Simulation summary

1. TaScC$_2$ (R$\bar{3}$m), neutral tantalum on the scandium site (Ta$_{Sc}$), 28-atom supercell: DFT (PBE) N(E) within ~0.4 eV of E$_F$ 0.180 states/eV per atom
2. AlIn$_2$P$_2$As (P3m1), silicon-on-phosphorus substitution (Si$_{P}$) (next to 3 Al and 1 In), 1/8 substitution: PBE+D3(BJ) (remark: doubtful: it includes the strain energy of another functional's geometry) substitution energy E$_{sub}$ 1.83 eV
3. InAl2PAs2 (Imm2), (100) surface, 6.1 Å film: DFT (PBE) ionization potential 5.28 eV
4. Co6MoSi6 (P6/mmm), (10-11) surface, 7.3 Å film: DFT (r2SCAN) N(E) within ~0.2 eV of E$_F$ 0.693 states/eV per atom
5. HfZrC2 (P4/mmm), (110) surface, 4.6 Å film: DFT (PBE) (remark: doubtful) N(E) within ~0.2 eV of E$_F$ 0.073 states/eV per atom
6. Ge$_3$Sn$_3$Si$_2$ (Cm): DFT (r2SCAN) (remark: doubtful: it includes the strain energy of another functional's geometry) formation energy from the elements 0.10 eV per atom
7. lithium indium oxide (LiInO$_2$) (I4$_1$/amd), (110) facet, 9.2 Å thick layer: DFT (r2SCAN) mean NN distance 1.998 Å, extent of the slab's atomic coordinates along the surface normal 7.612 Å, shortest interatomic distance 1.888 Å
8. Ti$_2$CN (I4$_1$/amd), boron-on-carbon substitution (B$_{C}$), 25% B-doped: DFT (PBE) N(E) within ~0.4 eV of E$_F$ 0.291 states/eV per atom
9. alpha-molybdenum trichloride, neutral molybdenum vacancy (V$_{Mo}$), Cl-rich limit, 32-atom supercell: PET-OMat-S (machine-learned potential) (remark: doubtful: it includes the strain energy of another functional's geometry) E$_f$ -2.85 eV
10. HfTiC2 (R-3m), N substituting for C, 1 in 14: DFT (r2SCAN) substitution energy E$_{sub}$ -2.29 eV
11. Pb$_3$BiK$_2$ (R$\bar{3}$m): vdW-DF-cx mean atomic volume 35.3 Å³/atom
12. TaScB$_4$ (Pmmm), neutral scandium on the tantalum site (Sc$_{Ta}$), 24-atom supercell: DFT (PBEsol) N(E) within ~0.4 eV of E$_F$ 0.149 states/eV per atom
13. cobalt aluminide (CoAl) (P4/mmm), iron-on-aluminum substitution (Fe$_{Al}$), 1-in-16 doping, with -0.5% equibiaxial strain parallel to (001): DFT (PBE) N(E) within ~0.4 eV of E$_F$ 0.484 states/eV per atom, degree of spin polarisation around E$_F$ 14.39 %, maximum spin magnetic moment on a single atom 2.809 μ_B
14. sanmartinite (zinc tungstate), (001) facet, 9.9 Å thick layer: PET-MAD-S 1.6 (machine-learned potential) E$_{surf}$ 1.03 J/m²
15. cubic potassium tantalate: DFT (PBEsol) theoretical width of the largest electronic gap close to E$_F$ 2.134 eV, theoretical energy separation between the highest filled and lowest empty states 2.134 eV [experiment: band gap 3.5 eV (powder, diffuse reflectance)]
16. Al$_4$SiO$_8$(001) surface (C2/m), 7.4 Å thick layer: DFT (PBEsol) mean NN distance 1.785 Å, extent of the slab's atomic coordinates along the surface normal 6.694 Å, shortest interatomic distance 1.735 Å
17. ZrGeSi$_4$N$_8$ (Pm): DFT (r2SCAN) (remark: doubtful) directionally averaged hole effective mass (harmonic mean) 1.510 m₀
18. InAl$_7$N$_8$ (P3m1): DFT (r2SCAN) mean atomic volume 11.0 Å³/atom
19. Ge$_3$Si (P3m1), neutral germanium self-interstitial (Ge$_{i}$), Ge-rich limit, 36-atom supercell: DFT (r2SCAN) (remark: doubtful: it includes the strain energy of another functional's geometry) E$_f$ 3.70 eV
20. GeSiO$_4$(010) surface (Pc), 5.1 Å thick layer: DFT (PBEsol) mean NN distance 1.648 Å, extent of the slab's atomic coordinates along the surface normal 2.835 Å, shortest interatomic distance 1.609 Å
21. germanium dioxide (GeO$_2$) (P6$_4$22): SevenNet-l3i5+D3(BJ) (machine-learned potential) mean atomic volume 16.5 Å³/atom [experiment: GeO2 (P42/mnm): volume 9.26 Å³/atom (diffraction)]
22. ScGaF6 (R-3): DFT (PBE) compression modulus 20 GPa
23. ε-Cu3Sn (Pmmn): DFT (PBEsol) mean atomic volume 13.9 Å³/atom [experiment: volume 14.05 Å³/atom (diffraction)]
24. NiPtSi$_2$(100) surface (Pmn2$_1$), 5.3 Å thick layer: DFT (PBE) theoretical band gap E$_g$ 0.00 eV
25. Cd$_2$SeS (Cm): DFT (LDA) (remark: doubtful: it includes the strain energy of another functional's geometry) formation energy from the elements -0.60 eV per atom
26. Ba2Ag2PBi (P-6m2), (11-20) surface, 9.4 Å film: DFT (PBEsol) mean NN distance 2.806 Å, extent of the slab's atomic coordinates along the surface normal 7.909 Å, shortest interatomic distance 2.504 Å
27. TaRb$_3$O$_8$ (I$\bar{4}$2m): DFT (r2SCAN) Voigt–Reuss–Hill shear modulus 15.72 GPa, polycrystalline Young's modulus (Hill) 40.90 GPa, c$_{11}$ 77.91 GPa, c$_{12}$ 25.37 GPa, c$_{13}$ 15.87 GPa, c$_{33}$ 48.82 GPa
28. Mn2Fe5Co (C2/m): DFT (PBEsol) total magnetic moment per atom 1.84 μ_B/atom
29. Cu$_2$Co$_3$(001) surface (C2/m), 3.9 Å thick layer: DFT (PBEsol) E$_{surf}$ 2.36 J/m²
30. B$_2$NP (R3m): DFT (r2SCAN) theoretical width of the largest electronic gap close to E$_F$ 0.555 eV, theoretical energy separation between the highest filled and lowest empty states 0.555 eV
31. GaAlAs2 (Cm): DFT (PBEsol) theoretical width of the largest electronic gap close to E$_F$ 1.052 eV, theoretical energy separation between the highest filled and lowest empty states 1.052 eV
32. rock salt lanthanum arsenide (Fm$\bar{3}$m): MACE-MPA-0 (machine-learned potential) formation energy from the elements -1.57 eV per atom [experiment: formation enthalpy -73 kcal/mol (NaCl structure)]